Computed values

1. monoclinic Ba<sub>2</sub>BiNbO<sub>6</sub> (space group C2/m): r2SCAN+rVV10 mean atomic volume 15.6 Å³ per atom
2. Sb2S2Te (space group R-3m): r2SCAN+D3(BJ) mean atomic volume 26.8 Å³ per atom
3. Ra2AuO3 (space group Immm): PET-MAD-S 1.6 (machine-learned potential) mean atomic volume 19.8 Å³ per atom
4. monoclinic Ag<sub>2</sub>GeTe<sub>3</sub> (space group Cm): DFT-r2SCAN mean atomic volume 31.3 Å³ per atom
5. triclinic Ag<sub>2</sub>S<sub>3</sub>SeTl<sub>2</sub> (space group P1): DFT-PBEsol mean atomic volume 25.7 Å³ per atom
6. hexagonal Ba<sub>3</sub>BiNa<sub>3</sub>Sb<sub>2</sub> (space group P-62m): PET-OMAD-S+D3(BJ) (machine-learned potential) mean atomic volume 32.5 Å³ per atom
7. tetragonal AlInLaPd<sub>4</sub> (space group I-4m2): DFT-r2SCAN mean atomic volume 18.3 Å³ per atom
8. tetragonal Ga<sub>2</sub>Mg (space group I4/mmm): GAM mean atomic volume 18.6 Å³ per atom; vs experiment: Ga2Mg (P63/mmc): volume = 19.01 Å³/atom (diffraction)
9. tetragonal Mg<sub>7</sub>Sn (space group I4/mmm): DFT-r2SCAN mean atomic volume 22.5 Å³ per atom
10. Nb4VIr5 (space group P4/mmm): PET-MAD-S 1.6 (machine-learned potential) mean atomic volume 15.5 Å³ per atom
11. cubic Br<sub>6</sub>Cs<sub>2</sub>Th (space group Fm-3m): DFT-PBEsol mean atomic volume 38.3 Å³ per atom
12. tetragonal AgCl<sub>6</sub>CuTl<sub>2</sub> (space group I4/mmm): SevenNet-0 (machine-learned potential) mean atomic volume 26.4 Å³ per atom